crystal	theory	average volume per atom [Å³/atom]	measured
zinc-blende CdO	r²SCAN	16.5	CdO (Fm-3m): volume 12.95 Å³/atom (diffraction)